Simulation summary

hexagonal iron trifluoride in P6<sub>3</sub>/mmc, no. 194 | r2SCAN+U | bulk modulus B<sub>0</sub> 52 GPa; vs experiment: FeF3 (R-3c): bulk modulus 12 GPa (powder, high-pressure energy-dispersive X-ray diffraction)
Zr2N2Te in P-3m1 | r2SCAN+rVV10 | net magnetic moment μ 0.00 Bohr magnetons per atom
cubic Pd<sub>2</sub>NiIn in Fm-3m, no. 225 | DFT-PBEsol | volume 14.7 Å³/atom
AlSi in P-3 | DFT-r2SCAN | enthalpy of formation 0.08 eV per atom
rhombohedral Sc<sub>7</sub>Si<sub>3</sub> in R-3, no. 148 | DFT-r2SCAN | enthalpy of formation -0.62 eV per atom
monoclinic GaP<sub>3</sub>N<sub>6</sub> in P2<sub>1</sub>/c, no. 14 | r2SCAN+rVV10 | ρ 3.79 g cm⁻³ | E<sub>compound</sub> − E<sub>competing</sub> phases -18 meV per atom | cohesive energy per atom 4.78 eV per atom
ScZrO3 in R32 | DFT-r2SCAN | bulk modulus B<sub>0</sub> 190 GPa
Mg17Ni8Al8SiO17 in P4/mmm | DFT-r2SCAN | shear modulus 113 GPa | Young's modulus (Y) 276 GPa